Simulation summary

Mo$_{3}$WS$_{8}$ (molybdenum tungsten sulfide), two-dimensional structure
functional: DFT (PBEsol)
E$_{vac}$ − E$_{CBM}$: 4.16 eV

Si2GeO6 (space group C222), -1.2% biaxial strain in the (100) plane
functional: DFT (PBEsol)
calculated bandgap energy: 4.48 eV

rhombohedral SiC (space group R$\bar{3}$m)
functional: GFN1-xTB (tight binding)
DOS near E$_{F}$ (about ±0.2 eV): 0.228 states/eV per atom

La3Ag (space group P63/mmc), at 2 GPa
functional: DFT (PBEsol)
DOS near E$_{F}$ (about ±0.2 eV): 1.218 states/eV per atom

trigonal Ga$_{3}$NPAs (space group P3m1), biaxially strained by -1.2% in the (11$\bar{2}$0) plane
functional: PET-OMat-S (machine-learned potential)
energy difference ΔE with respect to the unstrained lattice: 2.887 meV/atom
average in-plane stress (tensile positive): -2.109 GPa

hexagonal Pd$_{6}$Ge$_{2}$Si (space group P$\bar{6}$)
functional: DFT (PBE)
V/N: 15.2 Å³/atom

Pt3Ni2Ge2Si3 (space group Cmmm), at 4 GPa
functional: PBE+D3(BJ)
lattice parameter a: 3.930 angstrom
b: 26.82 angstrom
length of lattice vector c: 2.683 angstrom
density: 10.94 g cm⁻³
mean distance to the closest neighbouring atom: 2.412 angstrom
minimum first-shell distance around Si: 2.339 angstrom

B2 CoGa (space group Pm$\bar{3}$m), biaxially strained by +3% in the (110) plane
functional: DFT (PBE)
remark: without LO-TO splitting
highest optical phonon frequency at Γ: 239 cm^-1

orthorhombic CuSiO$_{3}$ (space group Pmn2$_{1}$)
functional: DFT (PBE)
DOS near E$_{F}$ (about ±0.2 eV): 0.367 states/eV per atom

HgGaSSe, two-dimensional structure
functional: DFT (PBE)
remark: doubtful
work function Φ: 5.83 eV

rutile MgF2 (space group P42/mnm), at 2.5 GPa
functional: GW (G₀W₀@PBEsol)
calculated smallest direct gap: 11.67 eV
lab value: MgF2 (P42/mnm) at ambient pressure: band gap = 12.4 eV (reflectance)

monoclinic WMo$_{7}$N$_{8}$ (tungsten molybdenum nitride) (space group Cm), +3% biaxial strain parallel to (010), zero out-of-plane strain
functional: r2SCAN meta-GGA
DOS near E$_{F}$ (about ±0.4 eV): 0.380 states/eV per atom
energy difference ΔE with respect to the unstrained lattice: 45.94 meV/atom
average in-plane stress (tensile positive): 22.58 GPa

trigonal GaAlN$_{2}$ (gallium aluminum nitride) (space group P3m1), in the unit cell of InAlN$_{2}$
functional: DFT (PBEsol)
m$_{e}$*: 0.16 m0

SbGaSe2Te, sheet
functional: WC
remark: doubtful
IP: 4.41 eV

δ-HfN
functional: RPBE
DOS near E$_{F}$ (about ±0.2 eV): 0.318 states/eV per atom
Fermi-surface average of v$_{F}$: 10.46 10⁵ m/s

tetragonal Hf$_{2}$GeSiO$_{8}$ (space group I$\bar{4}$)
functional: HSE06@PBE
calculated smallest direct gap: 6.540 eV

trigonal Pt$_{6}$GeSi$_{2}$ (space group P31m)
functional: MS2
remark: doubtful
V/N: 14.6 Å³/atom

monoclinic Hf$_{2}$Zr$_{5}$N$_{7}$ (hafnium zirconium nitride) (space group C2/m), C2/m ordered phase, 33% dissimilar pairs
functional: DFT (PBEsol)
ΔH$_{f}$: -1.98 eV per atom

alpha-Li$_{3}$N, biaxially strained by -1% in the (0001) plane
functional: DFT (PBE)
lattice parameter a: 3.598 angstrom
length of lattice vector c: 3.869 angstrom
density: 1.333 g cm⁻³
mean distance to the closest neighbouring atom: 2.006 angstrom
minimum first-shell distance around Li: 1.934 angstrom
distance from Li to its farthest first-shell neighbor: 2.077 angstrom
lab value: unstrained Li3N (P6/mmm): a = 3.648, c = 3.875 Å (293 K, powder X-ray diffraction), density = 1.27 g/cm³

orthorhombic HfTaSi (hafnium tantalum silicide) (space group Ima2)
functional: PET-OMAD-S (machine-learned potential)
Voigt–Reuss–Hill shear modulus: 94.22 GPa
Young's modulus E in the Hill approximation: 236.5 GPa
ν$_{VRH}$: 0.255
speed of sound (longitudinal, polycrystalline): 4.750 km s⁻¹
transverse wave speed c$_{T}$ in a polycrystalline solid: 2.725 km s⁻¹
Debye characteristic temperature from elastic data: 351.1 K

tetragonal HfZrO$_{4}$ (hafnium zirconium oxide) (space group P$\bar{4}$m2), +1.5% [001]/[110] shear strain
functional: MACE-MPA-0+D3(BJ) (machine-learned potential)
lowest zone-center optical phonon frequency (negative if imaginary): 69.33 cm^-1

Sb$_{2}$Te$_{3}$, two-dimensional structure, biaxial in-plane strain ε = +0.5%
functional: PET-MAD-S 1.6 (machine-learned potential)
energy difference ΔE with respect to the unstrained lattice: 0.325 meV/atom
average in-plane stress (tensile positive): 0.326 N/m

rhombohedral InGaO$_{3}$ (indium gallium oxide) (space group R3c)
functional: WC
remark: doubtful: it includes the strain energy of another functional's geometry
ΔH$_{f}$: -1.77 eV per atom

SnSiO4 (space group C2), +0.75% uniaxial strain along [010]
functional: DFT (PBEsol)
remark: doubtful
harmonic mean of the directional hole effective masses: 6.914 m0

zinc-blende GaP, biaxially strained by -1.2% in the (001) plane
functional: MACE-MPA-0 (machine-learned potential)
energy difference ΔE with respect to the unstrained lattice: 2.280 meV/atom
average in-plane stress (tensile positive): -1.465 GPa

double perovskite Ba$_{2}$MgWO$_{6}$ (space group Fm$\bar{3}$m), ε_[001] = -1.5%, uniaxial
functional: MACE-MPA-0 (machine-learned potential)
energy difference ΔE with respect to the unstrained lattice: 1.377 meV/atom
axial stress under uniaxial loading (tensile positive): -2.163 GPa

monoclinic CdSn$_{5}$S$_{6}$ (cadmium tin sulfide) (space group Pm), +1.5% biaxial strain parallel to (010), zero out-of-plane strain
functional: r2SCAN+rVV10
mean distance to the closest neighbouring atom: 2.620 angstrom
minimum first-shell distance around S: 2.563 angstrom
distance from S to its farthest first-shell neighbor: 3.329 angstrom

GeSb2S2Te2 (space group R3m), +2% biaxial strain in the (0001) plane
functional: rVV10
m$_{e}$*: 0.79 m0

cubic MoPtSi (molybdenum platinum silicide) (space group F$\bar{4}$3m), in the unit cell of MoNiSi
functional: DFT (PBE)
calculated bandgap energy: 0.00 eV

rhombohedral In$_{3}$ScO$_{6}$ (indium scandium oxide) (space group R3), biaxially strained by -3% in the (0001) plane
functional: PET-MAD-S 1.6 (machine-learned potential)
energy difference ΔE with respect to the unstrained lattice: 24.89 meV/atom
average in-plane stress (tensile positive): -10.66 GPa

cubic Rb$_{2}$ScAgBr$_{6}$ (rubidium scandium silver bromide) (space group Fm$\bar{3}$m), biaxially strained by +4.5% in the (111) plane
functional: DFT (PBE)
V/N: 35.2 Å³/atom

hexagonal Ce$_{2}$NiSi$_{3}$ (cerium nickel silicide) (space group P$\bar{6}$m2), ε_[11$\bar{2}$0] = -1.5%, uniaxial
functional: DFT (PBEsol)
energy difference ΔE with respect to the unstrained lattice: 1.650 meV/atom
axial stress under uniaxial loading (tensile positive): -1.859 GPa